tetragonal Mn5Ge3 [I4/mcm] was studied in r2SCAN, where its maximum magnetic moment on an individual atom equals 3.54 μB, its magnetic polarization J equals 0.00 T, its absolute spin polarisation at the Fermi level equals 0.00 % and its FM stabilisation energy against the most favourable competing order equals -40 meV per magnetic atom. In the lab, Mn5Ge3 (P63/mcm) shows a saturation magnetisation of 1.24 T. In the lab, Mn5Ge3 (hexagonal D8_8 (Mn5Si3 type), P63/mcm) shows an ordered moment of 2.82 μB (single crystal, for Mn, 2 K, isothermal dc magnetization).
triclinic Ag4AuRu3(SO4)8 [P-1] was studied in HSE06, where its maximum magnetic moment on an individual atom equals 1.13 μB, its magnetic polarization J equals 0.05 T and its FM stabilisation energy against the most favourable competing order equals -2 meV per magnetic atom.
monoclinic Sc4Ta2C5 [P2/m] was studied in r2SCAN (remark: the magnetic order is undecided), where its maximum magnetic moment on an individual atom equals 0.03 μB, its magnetic polarization J equals 0.04 T and its absolute spin polarisation at the Fermi level equals 32 %.
Within r2SCAN, tetragonal Co8Ru8InAl15 [P4/nmm] is found to have a maximum magnetic moment on an individual atom of 1.02 μB, a magnetic polarization J of 0.00 T, an absolute spin polarisation at the Fermi level of 0.00 % and a FM stabilisation energy against the most favourable competing order of -15.8 meV per magnetic atom.
trigonal Na11TlRh6F36 [P3] was studied in r2SCAN (remark: the magnetic order is undecided), where its maximum magnetic moment on an individual atom equals 0.56 μB, its magnetic polarization J equals 0.03 T and its FM stabilisation energy against the most favourable competing order equals 0.0 meV per magnetic atom.
Within r2SCAN, TiGaGe [P4/nmm] (remark: the magnetic order is undecided) is found to have a maximum magnetic moment on an individual atom of 0.20 μB, a magnetic polarization J of 0.06 T, an absolute spin polarisation at the Fermi level of 19 % and a FM stabilisation energy against the most favourable competing order of 2 meV per magnetic atom.
monoclinic manganese thiocyanate (Mn(SCN)2) [C2/m] was studied in r2SCAN+rVV10, where its maximum magnetic moment on an individual atom equals 3.93 μB, its magnetic polarization J equals 0.00 T and its FM stabilisation energy against the most favourable competing order equals -52 meV per magnetic atom. Measurements on it find an ordered moment of 4.02 μB (for Mn, 1.5 K, neutron powder diffraction).
Within r2SCAN, monoclinic Hf17TiO19N11 [Cm] (remark: the magnetic order is undecided) is found to have a maximum magnetic moment on an individual atom of 0.66 μB, a magnetic polarization J of 0.02 T and a FM stabilisation energy against the most favourable competing order of 0.0 meV per magnetic atom.